Simulation summary

When Cs2VPbCl6 (Fm-3m) is calculated with LAK, the net magnetization is 0.30 μ_B/atom.
We ran DFT-r2SCAN on ScCo3P2 (P6/mmm) (under +3.6% shear between [1-100] and [0001]) and found that its net magnetization is 0.02 μ_B/atom.
When FeCr2CSn (P4/mmm) is calculated with DFT-PBE (remark: doubtful), the net magnetization is 0.72 μ_B/atom.
We ran DFT-PBE on gamma-HMnO2 (P21/c) (+2.25% shear strain between [100] and [010]) and found that its net magnetization is 0.00 μ_B/atom.
When a two-dimensional (2D) nanosheet of CrAsSe4 is calculated with DFT (LDA), the net magnetization is 0.30 μ_B/atom.
When rutile VO2 (P4_2/mnm) (pressure: 3 GPa) is calculated with DFT-PBEsol, the net magnetization is 0.33 μ_B/atom.
When FeCo6Pt (P4/mmm) (-0.75% (110) biaxial strain) is calculated with revPBE, the net magnetization is 1.59 μ_B/atom.
When Hf5CrN6 (P4/mmm) (in the unit cell of Hf5TiN6) is calculated with SCAN, the net magnetization is 0.22 μ_B/atom.
When PbSrCrBiSe6 (F-43m) is calculated with DFT-PBE, the net magnetization is 0.26 μ_B/atom.
We ran DFT-PBEsol on MnFe2Ni9 (Cmmm) (-1.5% (001) biaxial strain) and found that its net magnetization is 1.18 μ_B/atom.
When fcc Fe (Fm-3m) is calculated with DFT-PBEsol (remark: not the ground state), the net magnetization is 0.43 μ_B/atom. In experiments on Fe (fcc, Fm-3m), the saturation moment per atom is 2.5 μB (film, metastable fcc, epitaxial, high-spin, lattice constant 3.65 A).
When CrSe (P6_3/mmc) is calculated with DFT-PBEsol, the net magnetization is 0.00 μ_B/atom.
We ran DFT-PBEsol on FeCoPt (C2/m) (+1% biaxial strain in the (100) plane) and found that its net magnetization is 1.59 μ_B/atom.
We ran PW91 on L12 Fe3Ge and found that its net magnetization is 1.57 μ_B/atom. In the lab, it shows a net moment of 1.65 μB/atom (by magnetisation measurements).
When VReS2Se2 (P-6m2) is calculated with DFT-r2SCAN (remark: doubtful: the cells may be in different spin or electronic states, so their differences needn't come from the stated change), the net magnetization is 0.25 μ_B/atom.
When Bi2CrCoO6 (P4mm) is calculated with DFT-PBE, the net magnetization is 0.29 μ_B/atom.
When Heusler MnCo2Ga (Fm-3m) is calculated with DFT-r2SCAN, the net magnetization is 1.09 μ_B/atom. As measured, it has a saturation moment per atom of 1.01 μB (L21, spontaneous magnetisation at 4.2 or 5 K).
When CaCoNiAs2 (I-4m2) is calculated with AM05, the net magnetization is 0.17 μ_B/atom.
When NaNiO2 (P63/mmc) is calculated with DFT-PBE, the net magnetization is 0.00 μ_B/atom.
We ran revPBE on MnIn2TiO6 (P-6m2) (-1% [11-20] uniaxial strain) and found that its net magnetization is 0.39 μ_B/atom.
We ran DFT-PBEsol on YVO3 (Imma) and found that its net magnetization is 0.40 μ_B/atom.
When LiMnO2 (P-1) (-3% (001) biaxial strain) is calculated with DFT-HSE06, the net magnetization is 0.00 μ_B/atom.
We ran PBE+U on BaMn3Fe4O12 (C2/m) and found that its net magnetization is 0.17 μ_B/atom.
We ran DFT-PBE on a sheet of TiVP2S6 (-1.6% biaxial strain in its plane) (remark: doubtful) and found that its net magnetization is 0.10 μ_B/atom.
When FePtB2 (Amm2) is calculated with DFT-PBEsol, the net magnetization is 0.29 μ_B/atom.
When ordered FeSn0.25Ge1.75 (Amm2) is calculated with DFT (LDA), the net magnetization is 0.42 μ_B/atom.
We ran DFT (LDA) on VCl3 (R-3) (pressure: 2 GPa) and found that its net magnetization is 0.50 μ_B/atom.
We ran PBE+U on Sr3ScNiO6 (R-3c) and found that its net magnetization is 0.09 μ_B/atom.
When Cu2SiO4 (I-42m) is calculated with r2SCAN+rVV10 (remark: not the ground state), the net magnetization is 0.29 μ_B/atom.
When Na4Fe3O6 (C2/m) is calculated with PBE+U, the net magnetization is 0.00 μ_B/atom.
We ran DFT-PBEsol on Cs4MnAs2Cl12 (R-3m) (+0.75% uniaxial strain along [1-100]) and found that its net magnetization is 0.26 μ_B/atom.
When alpha-CoSO4 (FM) is calculated with r2SCAN+rVV10, the net magnetization is 0.50 μ_B/atom.